{"compound": "InGa3N3Sb", "space_group": "P3m1, #156", "method": "HSE06", "lowest q = 0 optical phonon frequency ν_opt (minus sign if imaginary) [cm^-1]": 36.25}
{"compound": "barium monoaluminate", "space_group": "Ama2, #40", "method": "HSE06", "formation energy per atom [eV/atom]": -3.2, "experiment": "BaAl2O4 (P63): formation enthalpy -2324 kJ/mol, or -3.441 eV/atom (298 K, Kubaschewski's thermochemical tables)"}
{"compound": "calcium diantimonide", "space_group": "P21/m, #11", "method": "RPA@r2SCAN", "remark": "doubtful: it includes the strain energy of another functional's geometry", "formation energy per atom [eV/atom]": -0.6}
{"compound": "Rb2KInI3Br", "space_group": "Pm, #6", "method": "HSE06", "average distance between Br and its 6 nearest neighbours [angstrom]": 3.510, "average distance between I and its 6 nearest neighbours [angstrom]": 3.616}